DFT results

We ran ωB97X on tetragonal Cs$_{2}$TaOBr$_{5}$ (I4mm) (P = 1.5 GPa) and found that its calculated E$_{g}$ is 7.8 eV. When stannite-type MgCu$_{2}$SnS$_{4}$ is calculated with PBEsol0, the calculated minimum vertical band gap is 2.107 eV. In experiments on it, the band gap is 1.6 eV. When CSe2 (P42/mnm) (at 6 GPa) is calculated with LDA, the effective mass of electrons is 0.44 mₑ. When cubic Ta$_{3}$VC$_{4}$ (Pm$\bar{3}$m) is calculated with MS2, the formation energy is -0.5 eV/atom. When tetragonal Cu$_{7}$Al (I4/mmm) is calculated with SevenNet-l3i5 (machine-learned potential), the formation energy is -0.1 eV/atom. When orthorhombic CGSe (Ibam) is calculated with SCAN, the calculated minimum vertical band gap is 1.642 eV. In experiments on CuGaSe2 (chalcopyrite, I-42d), the band gap is 1.68 eV. When tetragonal Na$_{2}$HCl (P4/mmm) is calculated with HSE06, the calculated minimum vertical band gap is 4.950 eV and the directional harmonic mean hole mass ⟨1/m$_{h}$*⟩⁻¹ is 1.296 mₑ. We ran PBEsol on monoclinic In$_{2}$AlP$_{2}$As (Cm) (fixed In$_{2}$GaP$_{2}$As cell) and found that its calculated minimum vertical band gap is 0.876 eV. We ran PBEsol on rhombohedral ZrRh$_{4}$Ga$_{3}$ (R$\bar{3}$m) and found that its V/N is 14 A^3/atom. When cubic W$_{4}$PtGaS$_{8}$ (F$\bar{4}$3m) is calculated with HSE06, the lowest zone-center optical phonon frequency (negative if imaginary) is 73.45 1/cm. When orthorhombic C$_{5}$H$_{5}$Br$_{2}$N (Pca2$_{1}$) (P = 4.5 GPa) is calculated with r2SCAN+D3(BJ), the a is 14.30 Å, the b-axis lattice constant is 3.799 Å, the c-axis lattice parameter is 10.34 Å, the ρ is 2.827 g/cm^3, the mean nearest-neighbour distance is 1.227 Å and the shortest N nearest-neighbour distance is 1.059 Å. Experimentally, C5H5Br2N (Pca21) has a = 14.256, b = 4.606, c = 10.758 Å (293 K, diffraction, on the paper's own axes). When high tridymite (silicon(IV) oxide) (shear strain of +1.2% between the [1$\bar{1}$00] and [0001] directions) is calculated with BLYP, the effective mass of electrons is 0.61 mₑ. Experiment gives SiO2 (amorphous) an electron mass of 0.5 m_e (film, tunnelling effective mass, thermally grown thin oxide, Fowler-Nordheim tunnelling). When rhombohedral Hf$_{2}$MnNi$_{3}$ (R$\bar{3}$m) (parallel spin configuration) is calculated with r2SCAN, the V/N is 14 A^3/atom. When hexagonal YNbCN (P$\bar{6}$m2) is calculated with PET-MAD-S 1.6 (machine-learned potential), the formation energy is -1.1 eV/atom. We ran PET-OMat-S (machine-learned potential) on tetragonal NiCo$_{4}$Ga$_{3}$ (P4/mmm) and found that its formation energy is -0.2 eV/atom. When orthorhombic HfTaW$_{2}$Si$_{4}$ (Pmmm) is calculated with HSE06, the density of electronic states g(E) within roughly 0.2 eV on either side of the Fermi level is 0.423 states/eV per atom. We ran HSE12 on monoclinic Mo$_{16}$AgAu (C2/m) and found that its density of electronic states g(E) within roughly 0.4 eV on either side of the Fermi level is 0.595 states/eV per atom. When monoclinic BaTa$_{2}$S$_{6}$ (C2/m) (ε$_{biax}$ = +1% in the (100) plane) is calculated with PET-OMat-S (machine-learned potential), the ΔE vs. the undeformed cell is 1.300 meV/atom and the average in-plane stress (tensile positive) is 0.729 GPa. When PbSnCdTe3 (Imm2) is calculated with PET-OMat-S (machine-learned potential), the lowest zone-center optical phonon frequency (negative if imaginary) is -39.79 1/cm. We ran PBEsol on tetragonal sodium tellurate(VI) (I4/mmm) and found that its directional harmonic mean hole mass ⟨1/m$_{h}$*⟩⁻¹ is 1.817 mₑ, its G$_{H}$ is 47.26 GPa, its Young's modulus (Voigt–Reuss–Hill average) is 121.0 GPa, its elastic tensor component C$_{11}$ is 249.2 GPa and its elastic tensor component C$_{12}$ is 15.60 GPa. We ran GLLB-SC on rhombohedral C$_{5}$N$_{4}$ (R3c) (remark: doubtful) and found that its effective mass of electrons is 4.65 mₑ. When tetragonal MgLa$_{2}$NiIn (P4/mmm) is calculated with PBEsol+SOC, the density of electronic states g(E) within roughly 0.2 eV on either side of the Fermi level is 0.838 states/eV per atom. We ran PET-MAD-S 1.6 (machine-learned potential) on orthorhombic Mg$_{6}$RhPt$_{5}$ (Cmmm) and found that its G$_{H}$ is 38.86 GPa, its Young's modulus (Voigt–Reuss–Hill average) is 104.8 GPa, its polycrystalline Poisson's ratio ν (Hill average) is 0.348, its longitudinal acoustic velocity (polycrystalline average) is 3.880 km s⁻¹, its transverse sound velocity v$_{t}$ of the polycrystalline aggregate is 1.873 km s⁻¹ and its Θ$_{D}$ (elastic) is 252.5 K. When La5Sn2O12 (C2/m) is calculated with SevenNet-0 (machine-learned potential), the formation energy is -2.9 eV/atom. When tetragonal Sr$_{3}$HfFe$_{2}$O$_{9}$ (P4/mmm) is calculated with SevenNet-l3i5 (machine-learned potential) (remark: without LO-TO splitting), the highest phonon wavenumber at q = 0 (without LO–TO splitting) is 645 1/cm. We ran PET-OMat-S (machine-learned potential) on Fe2Mn3Pt2Ni (Amm2) (remark: doubtful: it relaxed to a cell whose proportions differ from the given one's by over 8%; without LO-TO splitting) and found that its highest phonon wavenumber at q = 0 (without LO–TO splitting) is 257 1/cm. We ran SevenNet-0 (machine-learned potential) on tetragonal FeCo$_{2}$Sn (P4/mmm) (remark: doubtful: it relaxed to a cell whose proportions differ from the given one's by over 8%) and found that its G$_{H}$ is 57.52 GPa, its Young's modulus (Voigt–Reuss–Hill average) is 155.1 GPa, its elastic tensor component C$_{11}$ is 232.4 GPa, its elastic tensor component C$_{12}$ is 118.1 GPa, its elastic tensor component C$_{13}$ is 153.5 GPa and its elastic tensor component C$_{33}$ is 226.2 GPa. When tetragonal ScHf$_{4}$Fe$_{5}$ (P4/mmm) is calculated with MACE-MPA-0 (machine-learned potential) (remark: without LO-TO splitting), the highest phonon wavenumber at q = 0 (without LO–TO splitting) is 248 1/cm. When Co8Rh3 (C2/m) is calculated with PBEsol, the spin polarization P close to the Fermi level is -25.29 % and the maximum atom-resolved spin moment is 1.678 Bohr magnetons. When monoclinic HgN$_{6}$ (P2$_{1}$/c) (ε$_{biax}$ = +0.75% in the (100) plane) is calculated with rev-vdW-DF2, the directional harmonic mean hole mass ⟨1/m$_{h}$*⟩⁻¹ is 2.446 mₑ, the ΔE vs. the undeformed cell is -0.010 meV/atom and the average in-plane stress (tensile positive) is 0.168 GPa. When tetragonal Sr$_{2}$Rh$_{2}$GeSi (P4mm) is calculated with PET-OMat-S (machine-learned potential), the formation energy is -0.7 eV/atom. We ran SCAN+rVV10 on tetragonal Ni$_{8}$Mg (I4/mmm) (fixed Ni$_{8}$Al cell) and found that its calculated E$_{g}$ is 0.0 eV.